Simulation summary

* Ru<sub>3</sub>CoY<sub>2</sub>Si<sub>4</sub> [No. 115]: r2SCAN, with independent particles film's extinction coefficient k at 365 nm 1.83, film's refractive index n at 365 nm 2.42
* Cu2CdGeTe2S2 [C2]: HSEsol net moment 0.0 μB per atom
* PtTa [No. 123]: phonons alone in PBEsol, at 300 K, with spin-orbit coupling phonon-limited resistivity at 300 K, with spin-orbit coupling 11.10 μΩ cm, mean free path of electrons at 300 K, with spin-orbit coupling 8.5 nm
* CuPbF<sub>6</sub> [No. 2]: Boltzmann equation in the hybrid HSE06 (remark: without scattering by spins) ratio of the best direction's lattice thermal conductivity to the worst's at 300 K by the Boltzmann equation in HSE06 2.32, lattice thermal conductivity in its worst direction at 300 K by the Boltzmann equation in HSE06 1.51 W/(m K), mean lattice thermal conductivity in HSE06 at 300 K 2.57 W/(m K)
* Sn<sub>2</sub>CuAs<sub>3</sub> [No. 9]: Boltzmann equation in r2SCAN+rVV10 (remark: without scattering by electrons; metallic, and in good metals electrons carry most of the heat; the lattice part leaves out scattering by electrons, so may be too high) ratio of the best direction's lattice thermal conductivity to the worst's at 300 K by the Boltzmann equation in r2SCAN 1.08, lattice thermal conductivity in its worst direction at 300 K by the Boltzmann equation in r2SCAN 11.50 W/(m K), mean lattice thermal conductivity at 300 K by the Boltzmann equation in r2SCAN 11.98 W/(m K)
* Zr<sub>4</sub>Hf<sub>4</sub>N<sub>5</sub> [No. 25]: r2SCAN with spin-orbit coupling mean spin splitting at the Fermi level in r2SCAN 24 meV
* GaCsBr<sub>4</sub> [No. 62]: hybrid DFT (HSE06) theoretical band gap 4.8 eV
* AlCu<sub>3</sub>Ca<sub>2</sub>Ge<sub>4</sub> [No. 115]: DFT (r2SCAN) resistivity at 300 K 13 μΩ cm
* PdMgLa<sub>2</sub>O<sub>6</sub> [No. 14]: DFT (r2SCAN) net moment 0.0 μB per atom
* Y4SbTe3 [Pm-3m]: DFT (r2SCAN) energy of formation -1.5 eV per atom
* CaNb2O4 [Pbcm]: DFT (r2SCAN) volume 13 Å³ per atom [measured: volume 12.55 Å³/atom (diffraction)]
* V<sub>2</sub>SiO<sub>5</sub> [No. 2], temperature: 300: DFT (r2SCAN) share of the heat-carrying phonons' scattering that is by four-phonon collisions at 300 K by the Boltzmann equation in r2SCAN 2.4 %, free path beyond which half of the heat is carried at 300 K by the Boltzmann equation in r2SCAN 76.5 nm
* Fe<sub>2</sub>Sr<sub>3</sub>O<sub>5</sub> [No. 71]: r2SCAN+U density 5.18 g/cm³, energy above competing phases 15 meV/atom
* Al<sub>2</sub>Ti<sub>6</sub>H [No. 225]: DFT (r2SCAN) resistivity at 300 K of a square wire 8 nm wide in r2SCAN, with any correction for spin-orbit coupling 86.0 μΩ cm, Drude lifetime of the electrons at 300 K in r2SCAN, with any correction for spin-orbit coupling 12.4 fs, phonon-limited resistivity at 77 K by Ziman's formula in r2SCAN, with any correction for spin-orbit coupling 6.49 μΩ cm, plasma energy in r2SCAN, with any correction for spin-orbit coupling 2.52 eV, rise of the phonon-limited resistivity with temperature at 300 K in r2SCAN, with any correction for spin-orbit coupling 0.387 % per K, ratio of the highest to the lowest resistivity by direction in r2SCAN, with any correction for spin-orbit coupling 1.00
* CdMgSe<sub>2</sub> [No. 115]: PBEsol, with the gap widened to HSE06's electronic permittivity with the gap widened to HSE06's 5.1, static permittivity with the gap widened to HSE06's 8.0
* Pr<sub>4</sub>N<sub>3</sub>Br [No. 194]: DFT (r2SCAN) resistivity at 300 K 334 μΩ cm
* Al<sub>2</sub>Ti<sub>5</sub>CN<sub>2</sub> [No. 160], (0001) surface: DFT (r2SCAN) surface energy 2.3 J/m²
* HfCa<sub>4</sub>N<sub>4</sub> [No. 2]: HSE06+D3 volume 16 Å³ per atom
* V<sub>2</sub>O<sub>5</sub> [No. 85]: HSEsol, of the electrons alone, at long wavelengths refractive index 2.157, birefringence 0.405 [measured: V2O5 (Pmmn): refractive index 2.42]
* SnMg<sub>2</sub>S<sub>4</sub> [No. 62], (1 0 0) surface: r2SCAN+rVV10 surface energy 0.6 J/m²
* CdCuBaF<sub>7</sub> [No. 14]: r2SCAN+U shear modulus 24 GPa, Young's modulus 64 GPa
* Y<sub>4</sub>N<sub>3</sub> [No. 166]: DFT (r2SCAN) resistivity at 300 K of a square wire 8 nm wide in r2SCAN, with any correction for spin-orbit coupling 42.5 μΩ cm, Drude lifetime of the electrons at 300 K in r2SCAN, with any correction for spin-orbit coupling 20.4 fs, phonon-limited resistivity at 77 K by Ziman's formula in r2SCAN, with any correction for spin-orbit coupling 2.26 μΩ cm, plasma energy in r2SCAN 2.84 eV, rise of the phonon-limited resistivity with temperature at 300 K in r2SCAN, with any correction for spin-orbit coupling 0.437 % per K, ratio of the highest to the lowest resistivity by direction in r2SCAN, with any correction for spin-orbit coupling 6.03
* Bi<sub>4</sub>Te<sub>3</sub>S<sub>3</sub> [No. 160], temperature: 600, bands: hse06, carriers: holes, doping: 19: r2SCAN's bands fitted to HSE06's (without spin-orbit coupling) band gap of the bands used, in HSE06 0.57 eV
* Ga<sub>3</sub>ScN<sub>4</sub> [No. 8]: Meep, on r2SCAN with the gap of HSE06 efficiency of a flat lens's zone at 532 nm 51.8 %